Computed values

rocksalt zirconium(III) nitride, Hf incorporated on the Zr sublattice, sublattice concentration 1/16; r2SCAN+SOC; density of states within about 0.4 eV of the Fermi level 0.309 states/eV per atom
trigonal Si₂CGe [No. 156]; PBEsol; formation energy 0.34 eV per atom
trigonal Pt₂Si (diplatinum silicide) [No. 157], Au incorporated on the Pt sublattice (11-fold site), sublattice concentration 1/18; r2SCAN (remark: doubtful: it includes the strain energy of another functional's geometry); substitution energy 0.66 eV
rhombohedral Ca₂N (calcium subnitride) [No. 166], (11-20) facet, t_film = 7.1 Å; PET-OMat-S (machine-learned potential); surface energy 0.64 J/m²
SiO₂ (silicon(IV) oxide), (100)-cut slab, t ≈ 8 Å, outermost O atoms replaced with S; PBE; calculated smallest direct gap 4.662 eV
ScAg, (110)-cut slab, t ≈ 12 Å, outermost Sc atoms replaced with Cd; PBE; density of states within about 0.2 eV of the Fermi level 0.706 states/eV per atom
monoclinic ordered Na₀.₅Li₀.₅C [No. 5], Ba incorporated on the Na sublattice (14-fold site), sublattice concentration 1/6; PBE0; calculated widest gap near the Fermi level 3.807 eV; calculated gap between filled and empty levels 0.633 eV; net spin moment of the cell 0.999 μB; largest spin moment on one atom 0.145 μB
trigonal ordered Mg₀.₂₅Zn₀.₇₅I₂ [No. 164]; rev-vdW-DF2; bulk modulus 20 GPa
triclinic Na₄FeO₄ (sodium ferrate(IV)) [No. 2]; PBEsol; largest spin moment on one atom 2.928 μB [observed: ordered moment 3.36 μB (for Fe, 2 K, neutron powder diffraction)]
GaGeTe (gallium germanium telluride), neutral antisite Te on the Ge sublattice in a sheet, supercell of 24 atoms; PBE (remark: doubtful); work function 4.01 eV
ZrNi4As2 [P42/mnm], (001) surface, 7.4 Å film; LDA (remark: doubtful: it includes the strain energy of another functional's geometry); surface energy 2.10 J/m²
rhombohedral KBe₂BO₃F₂ [No. 155], neutral missing F atom, relative to the pure elements, supercell of 36 atoms; PBEsol; formation energy 6.69 eV
cubic ordered ZnSe₀.₂₅S₀.₇₅ [No. 215]; PBEsol+D3(BJ); shear modulus (Hill average) 33.49 GPa; Young's modulus (Hill average) 88.20 GPa; elastic constant C11 107.8 GPa; elastic constant C12 66.45 GPa; elastic constant C44 46.28 GPa; Poisson's ratio (Hill average) 0.317
monoclinic K₆Cl₅Br(110) [No. 10], t_film = 3.9 Å; PBE; ionization potential 5.53 eV
ZrPI, Te incorporated on the I sublattice in a sheet, Te doping level: 25%; PBEsol (remark: doubtful); work function 6.25 eV
monoclinic Cu₄Bi₃SbS₈ [No. 6]; PET-OMAD-S (machine-learned potential); shear modulus (Hill average) 24.02 GPa; Young's modulus (Hill average) 63.35 GPa; highest zone-centre vibration of the computed cell 327.8 cm⁻¹; energy of mixing from CuBiS2 and CuSbS2 in the Pnma structure 1.256 meV/atom; Poisson's ratio (Hill average) 0.319; longitudinal speed of sound in a polycrystal 3.795 km/s